Calculated properties

LAK gives bismuth ruthenium iron oxide (Bi₂RuFeO₆) in C2/m (remark: doubtful: it includes the strain energy of another functional's geometry) a heat of formation of -1.24 eV/atom.

PBE+D3(BJ) predicts that WMo3S6Se2 in Pm has a reciprocal of the direction-averaged inverse hole effective mass of 0.751 mₑ.

TPSS predicts that Cd2 Se3 Sn2 Te1 in Pmmm ((001) plane strained biaxially by +2.25%) has an average DOS within approximately ±0.2 eV of the Fermi level of 0.183 states/eV per atom.

Experiment gives TiO2 (P42/mnm) a volume of 10.41 Å³/atom (diffraction). DFT-r2SCAN predicts that TiO2-II in Pbcn has a volume per atom of 10.2 Å³ per atom.